DFT results

LDA gives HfWN₂ (space group P-6m2) (remark: doubtful: it includes the strain energy of another functional's geometry) a formation enthalpy of -1.3 eV per atom.

SevenNet-0 (machine-learned potential) predicts that SiGe (space group Cm) (sheared by +2.25% between the [001] and [010] axes) has an elastic strain energy of 0.984 meV atom⁻¹ and a shearing stress of 0.642 GPa.

PBE0 predicts that B3 zinc monoxide has a calculated band gap Eg of 3.0 eV. Measurements on ZnO (F-43m) find a band gap of 3.27 eV (zinc blende).

SevenNet-0 (machine-learned potential) predicts that HfTi₃O₈ (space group P2) has a formation enthalpy of -3.2 eV per atom.

rVV10 predicts that PbAs₂S₂Te₂ (space group R-3m) has a theoretical density of 5.946 g/cm³, a mean nearest-neighbor separation of 2.861 Å, a cell length a of 4.067 Å, a lattice parameter c of 39.57 Å and an As-site bond length averaged over the 6 nearest neighbours of 2.844 Å.

r2SCAN gives Pb₂TiSnO₆ (space group Pmm2) a directional harmonic mean hole mass ⟨1/mh*⟩⁻¹ of 0.638 mₑ.

CHGNet 0.3.0 (machine-learned potential) gives indium monophosphide (under biaxial strain of -1.5% in the (001) plane) an elastic strain energy of 1.477 meV atom⁻¹ and a mean in-plane stress σ∥ (positive = tensile) of -0.475 GPa.

LDA gives GeSc₂Se₂Te₂ (space group Imm2) (under biaxial strain of -1% in the (001) plane) a cell length a of 5.481 Å, a unit-cell parameter b of 5.575 Å, a lattice parameter c of 11.04 Å, a theoretical density of 5.665 g/cm³, a mean nearest-neighbor separation of 2.665 Å and a shortest Te nearest-neighbour distance of 2.746 Å.

PBEsol predicts that Fe4O3F5 (space group Amm2) (-2.25% uniaxial strain along [010]) (remark: doubtful) has a near-Fermi-level density of states (DOS, window half-width ≈ 0.4 eV) of 0.395 states/eV per atom and a spin polarization near EF of -6.08 %.

PBEsol gives Ba₂LaRuO₆ (space group R-3) a maximum local spin moment of 1.498 Bohr magnetons and an energy difference ΔE with respect to the P-1 phase of 0.08 meV atom⁻¹. In the lab, Ba2LaRuO6 (P-1) shows an ordered moment of 1.96 μB (powder, for Ru, neutron diffraction).

PBEsol gives L10 CoPt (space group P4/mmm) (spins ferromagnetic) a near-Fermi-level density of states (DOS, window half-width ≈ 0.4 eV) of 1.173 states/eV per atom, a spin polarization near EF of -55.04 % and a maximum local spin moment of 1.842 Bohr magnetons. Experimentally, CoPt (P4/mmm) has an ordered moment of 1.7 μB (for Co, on a powder).

PBEsol gives MgMnCo₂Ag₂ (space group P2₁/m) (-2.25% strain along the [001] axis, no transverse cell relaxation) a magnetic moment per atom of 0.8 Bohr magnetons per atom.